BaSrBi2O2Te3 (space group Cm), on the lattice of BaSrBi2O2Se3 by DFT (PBEsol) => lowest ω_opt(Γ) (< 0 if imaginary) 54.29 cm-1
Hf3ZrTi2N6 (space group P-6m2, no. 187) by SCAN (remark: doubtful: it includes the strain energy of another functional's geometry) => ΔHf -1.82 eV atom⁻¹
Sr2CaSe3 (space group P-3m1, no. 164) by OFR2 => atomic volume 28.3 A^3/atom
CaMgO2 (calcium magnesium oxide) (space group Pmmn, no. 59), +2.4% equibiaxial strain in (001), other strain components zero by DFT (PBEsol) => lowest ω_opt(Γ) (< 0 if imaginary) -57.30 cm-1, average high-frequency dielectric constant 3.697, long-wavelength refractive index n∞ averaged over polarisation directions 1.923
Al3P2As (space group P-4m2, no. 115), P = 4 GPa by r2SCAN meta-GGA => lattice parameter a 3.864 Å, lattice constant c 16.36 Å, ρ 2.961 g/cm^3, mean nearest-neighbor separation 2.360 Å, minimum first-shell distance around Al 2.346 Å, distance from aluminum to the furthest atom in its first coordination sphere 2.403 Å
PdAu2 (space group C2/m, no. 12) by DFT-LDA => DOS within ~0.2 eV of EF 0.386 states/eV per atom
Te (tellurium) (space group P3121, no. 152), ε_[0001] = +0.5%, uniaxial by r2SCAN meta-GGA => total energy per atom referenced to zero strain 0.113 meV per atom, stress along the uniaxial loading direction (positive for tension) 0.194 GPa
V2CuSi (space group P4/mmm, no. 123) by HISS (remark: without LO-TO splitting) => highest optical phonon frequency at Γ 363 cm-1
RuAl (ruthenium aluminide) (space group R-3m, no. 166) by BEEF-vdW => atomic volume 13.6 A^3/atom; vs experiment: RuAl (Pm-3m): volume = 13.39 Å³/atom (diffraction)
Rh3As2 (space group P-4m2, no. 115) by PBEsol+DMFT => maximum long-time d-shell magnetic moment in the paramagnetic phase 0.053 Bohr magnetons, largest instantaneous d-shell moment m_inst 1.179 Bohr magnetons, quasiparticle mass enhancement factor m*/mb 1.106
InAl2P2As (space group I-4m2, no. 119) by PET-OMAD-S (machine-learned potential) => ΔHf -0.39 eV atom⁻¹
VPb2Br6 (space group C2/m, no. 12) by LDA+U => hole effective mass (harmonic mean over directions) 1.435 mₑ, maximum spin magnetic moment on a single atom 2.686 Bohr magnetons